{"formula": "Zn3SeTe2", "sg": "No. 156", "xc": "Stillinger-Weber (force field)", "lowest optical phonon at the zone centre (negative if imaginary) [cm⁻¹]": 54.87}
{"formula": "CuZnS2", "sg": "No. 156", "xc": "DFT (PBE)", "remark": "without LO-TO splitting", "highest zone-center phonon frequency [cm⁻¹]": 311}
{"formula": "In5AlAs6", "sg": "No. 25", "xc": "PET-OMat-S (machine-learned potential)", "formation energy [eV per atom]": -0.27}
{"formula": "NbAs2", "sg": "C2/m", "case": "(100) surface, 12.2 Å film", "xc": "SevenNet-l3i5 (machine-learned potential)", "surface energy [J/m²]": 1.29}
{"formula": "brucite H2MgO2", "sg": "P-3m1", "xc": "rVV10", "volume [Å³ per atom]": 8.2, "experimental value": "volume = 8.15 Å³/atom (diffraction)"}
{"formula": "Si-III(001) surface", "case": "10.0 Å film, hydrogen-capped", "xc": "DFT (r2SCAN)", "ionization potential [eV]": 4.44}
{"formula": "FeCl2", "sg": "P42/mnm", "case": "(100) surface, 5.9 Å film", "xc": "DFT (LDA)", "remark": "not the ground state", "work function [eV]": 5.52}
{"formula": "SnPt2S6", "case": "sheet", "xc": "DFT (r2SCAN)", "lattice constant a [Å]": 3.584, "lattice constant b [Å]": 18.53, "height between the outermost atoms [Å]": 2.813}
{"formula": "Zr3CN2(010) surface", "sg": "No. 71", "case": "6.9 Å film", "xc": "DFT (PBE)", "remark": "doubtful: it includes the strain energy of another functional's geometry", "surface energy [J/m²]": 1.40}
{"formula": "ordered Hf0.5Ti0.5Si2", "sg": "No. 22", "xc": "WC", "density of states within about 0.4 eV of the Fermi level [states/eV per atom]": 0.345}
{"formula": "CoAuSi2(010) surface", "sg": "No. 31", "case": "11.0 Å film", "xc": "PW91", "density of states within about 0.2 eV of the Fermi level [states/eV per atom]": 0.376}
{"formula": "phenacite-type Ge3N4(0001) surface", "case": "7.8 Å film", "xc": "DFT (PBEsol)", "ionization potential [eV]": 5.97}
{"formula": "TaMoSe4", "sg": "No. 8", "xc": "PBE+D3(BJ)", "mean spacing of the layers [Å]": 6.195}
{"formula": "YScAlN3", "sg": "No. 156", "case": "neutral point defect Y_Sc, 24-atom cell", "xc": "DFT (PBE)", "mean outward shift of the defect site's first shell of neighbours [Å]": 0.061, "largest shift of a host atom [Å]": 0.082}
{"formula": "RuCuAl4(100) surface", "sg": "No. 97", "case": "11.9 Å film", "xc": "DFT (r2SCAN)", "density of states within about 0.2 eV of the Fermi level [states/eV per atom]": 0.433}
{"formula": "orthorhombic PtSi(010) surface", "case": "5.4 Å film", "xc": "DFT (PBEsol)", "surface energy [J/m²]": 1.70}
{"formula": "ordered In0.5Al0.5N(11-20) surface", "sg": "No. 156", "case": "5.0 Å film", "xc": "HSE06@PBE", "electron affinity [eV]": 4.25}
{"formula": "ordered Sn0.25Si0.75", "sg": "No. 160", "case": "neutral point defect V_Sn, 28-atom cell, Sn-rich", "xc": "DFT (r2SCAN)", "remark": "doubtful: it includes the strain energy of another functional's geometry", "formation energy [eV]": 2.69}
{"formula": "WRuIr2O8", "sg": "No. 65", "xc": "DFT (PBE)", "density of states within about 0.4 eV of the Fermi level [states/eV per atom]": 0.398}
{"formula": "ordered Hf0.25Zr0.75O2", "sg": "No. 115", "case": "point defect N_O (site 2 of 4), 12.5% N", "xc": "DFT (PBEsol)", "lattice constant c [Å]": 10.27, "mean distance from the doped site to its 2 nearest neighbours [Å]": 2.156, "change in volume per atom [%]": 2.526}
{"formula": "2H-GaCuO2", "case": "neutral point defect V_Cu, 32-atom cell", "xc": "DFT (PBE)", "largest spin moment on one atom [μB]": 0.134}
{"formula": "A-type Y2O3(11-20) surface", "case": "7.3 Å film", "xc": "HSE06@PBE", "calculated band gap [eV]": 4.20, "experimental value": "bulk Y2O3 (cubic, Ia-3): band gap = 5.6 eV"}
{"formula": "Pb3Se2Te(001) surface", "sg": "No. 71", "case": "13.2 Å film", "xc": "DFT (r2SCAN)", "surface energy [J/m²]": 0.34}
{"formula": "wolframite-type InTaO4(001) surface", "case": "5.2 Å film", "xc": "DFT (PBEsol)", "calculated smallest direct gap [eV]": 2.723}
{"formula": "PdNiGe2", "sg": "No. 31", "xc": "DFT (PBEsol)", "lattice constant a [Å]": 3.485, "lattice constant b [Å]": 5.574, "lattice constant c [Å]": 5.989, "density [g/cm³]": 8.859, "mean distance to the nearest neighbour [Å]": 2.405, "shortest distance between two atoms [Å]": 2.399}
{"formula": "Hf3ZrO8", "sg": "P-4m2", "case": "Ti substituting for Zr, 1 in 4", "xc": "DFT (PBE)", "substitution energy [eV]": 1.40}
{"formula": "PbSnSe2(11-20) surface", "sg": "No. 166", "case": "6.4 Å film", "xc": "DFT (PBEsol)", "work function [eV]": 4.18}
{"formula": "BN", "sg": "No. 187", "case": "sheet, 1 layer", "xc": "GLLB-SC", "remark": "doubtful", "mean electron effective mass [electron masses]": 1.31}
{"formula": "alpha-SnO", "case": "sheet, 4 layers", "xc": "PBE+D3", "calculated band gap [eV]": 0.27, "experimental value": "SnO (P4/nmm): optical gap = 4.2 eV (nanostructure, 1 layer, electron energy-loss onset)"}
{"formula": "TaW3Ag(010) surface", "sg": "No. 8", "case": "6.8 Å film", "xc": "DFT (PBE)", "surface energy [J/m²]": 2.52}
{"formula": "beta-Ag8SnSe6", "case": "point defect Co_Ag (site 3 of 5), 1 in 16", "xc": "DFT (PBE)", "lattice constant a [Å]": 8.062, "lattice constant b [Å]": 7.849, "lattice constant c [Å]": 11.17, "mean distance from the doped site to its 2 nearest neighbours [Å]": 2.415, "change in volume per atom [%]": -2.046}
{"formula": "ordered Cs0.5Rb0.5CdF3", "sg": "No. 225", "xc": "PET-MAD-S 1.6 (machine-learned potential)", "shear modulus (Hill average) [GPa]": 26.99, "Young's modulus (Hill average) [GPa]": 70.90, "highest zone-centre vibration of the computed cell [cm⁻¹]": 490.1, "Poisson's ratio (Hill average)": 0.314, "longitudinal speed of sound in a polycrystal [km/s]": 4.338, "transverse speed of sound in a polycrystal [km/s]": 2.261}